With PBE, we obtain for BaCl6LuNa (space group P-31c) an E_form of -2.30 eV per atom. Calculations on antiperovskite AlNTi3 with PBE yield a B0 of 163 GPa. Measurements on NaSbSe2 (Fm-3m) find a band gap of 1.3 eV (298 K, approximate). Measurements on NaSbSe2 (β, NaCl type, high-temperature modification, Fm-3m) find a density of 4.68 g/cm³ (directly measured, not X-ray density). Calculations on NaSbSe2 (space group Pc) with r2SCANh yield a calculated minimum direct band gap of 1.27 eV and a mass per unit volume of 4.44 g/cm3. In the lab, F2Pb (Fm-3m) shows a volume of 18.02 Å³/atom (diffraction). With r2SCAN+rVV10, we obtain for F2Pb (space group P4_2/mnm) a volume per atom of 20.1 Å³ per atom. Calculations on ordered RbI0.8Br0.2 (space group P-6m2) with r2SCAN+rVV10 yield a volume per atom of 46.9 Å³ per atom. Measurements on Ag3NaS2 (Fd-3m) find a volume of 19.66 Å³/atom (diffraction). Calculations on Ag3NaS2 (space group C2/m) with r2SCAN+rVV10 yield a volume per atom of 20.5 Å³ per atom. With r2SCAN+rVV10, we obtain for PdPt2Te4 (space group R-3m) a volume per atom of 23.5 Å³ per atom. When NbO4Sc (monoclinic wolframite-type, P2/c) is measured, the band gap is 4.8 eV (powder, UV-vis diffuse reflectance). With HSE06, we obtain for NbO4Sc (space group C2/m) a calculated minimum direct band gap of 5.31 eV. With HSE06, we obtain for CsF3Sn (space group Pnma) a calculated band gap of 4.73 eV. Calculations on BaNiS2 (space group P4/nmm) with r2SCAN yield an E_form of -1.44 eV per atom. With r2SCAN, we obtain for Ag3GdLi6 (space group C2/m) a max. atomic moment of 7.26 Bohr magnetons, a volume magnetization μ0M of 0.00 T, a spin polarization ratio at the Fermi energy (absolute value) of 0.0 % and an energy of the lowest non-ferromagnetic order relative to the ferromagnetic state of -5 meV per magnetic atom. Calculations on γ-GeSe4Sr2 with r2SCAN+rVV10 yield a B0 of 34 GPa. With r2SCAN+rVV10, we obtain for MgH2SO4F2 (space group P21/c) an E_form of -1.98 eV per atom. With PBE, we obtain for Br9Lu2Rb3 (space group P-3m1) a net magnetic moment μ of 0.00 Bohr magnetons per atom. Experimentally, AsFeS (P-1) has a volume of 14.54 Å³/atom (diffraction). With r2SCAN, we obtain for AsFeS (space group Fdd2) a volume per atom of 14.3 Å³ per atom. Calculations on BaO4Rh2 (space group R-3m) with r2SCAN yield a volume per atom of 14.4 Å³ per atom. Calculations on BeGeLi2O4 (space group Pc) with HSE06 yield a calculated band gap of 6.60 eV. With r2SCAN, we obtain for Rh6Al5Si2 (space group R-3m) a calculated band gap of 0.00 eV. Calculations on Ge3Mn2O8 (space group R-3m) with HSE06 yield a net magnetic moment μ of 0.00 Bohr magnetons per atom. With HSE06, we obtain for BaO4W (space group P6_222) a calculated minimum direct band gap of 6.32 eV. Calculations on Ca4Ge3Na (space group I4/mcm) with r2SCAN yield a net magnetic moment μ of 0.02 Bohr magnetons per atom. Calculations on NaTlZn2F6 (space group P4/mmm) with r2SCAN+rVV10 yield a B0 of 89 GPa. With PBE, we obtain for HfPRu (space group P-62m) a mass per unit volume of 11.38 g/cm3, a ΔE vs. competing phases of 14 meV per atom, a cohesive energy per atom of 6.61 eV per atom and a density of states at the Fermi energy of 0.71 per eV per atom. With spin-polarised G0W0 from HSE06, we obtain for FFeNiO2 (space group P-1) (start: HSE06) an E(lowest unoccupied d) − E_CBM (G₀W₀/HSE06) of 0.00 eV. Calculations on H3Na2Pd (space group Cmmm) with r2SCANh yield an E_form of -0.32 eV per atom. Calculations on AlCo4Fe2Nb (space group P4/mmm) with r2SCAN yield a net magnetic moment μ of 1.45 Bohr magnetons per atom. With HSE06, we obtain for ClIrTe (space group C2/m) a calculated band gap of 1.75 eV. With r2SCAN, we obtain for ScAu2 (space group I4/mmm) a net magnetic moment μ of 0.00 Bohr magnetons per atom. Calculations on Br6InLuRb2 (space group Pc) with r2SCAN yield an electronic dielectric permittivity εel (r2SCAN meta-GGA) of 3.26. Calculations on F8Fe3Li2 (space group P-1) with r2SCAN+U yield an E_form of -2.71 eV per atom. Calculations on MgTi2O4 (space group I41/a) (bands: r2scan, kelvin: 600) with r2SCAN+DMFT on the frontier bands at 600 K, paramagnetic yield an Eg (paramagnetic, frontier-band DMFT) of 1.8 eV and a long-lived μ_loc (DMFT, frontier bands) of 1 Bohr magnetons. Calculations on FeGeMn8 (space group I4_1/amd) with r2SCAN yield a max. atomic moment of 3.77 Bohr magnetons, a volume magnetization μ0M of 0.00 T, a spin polarization ratio at the Fermi energy (absolute value) of 0.0 % and an energy of the lowest non-ferromagnetic order relative to the ferromagnetic state of -199 meV per magnetic atom.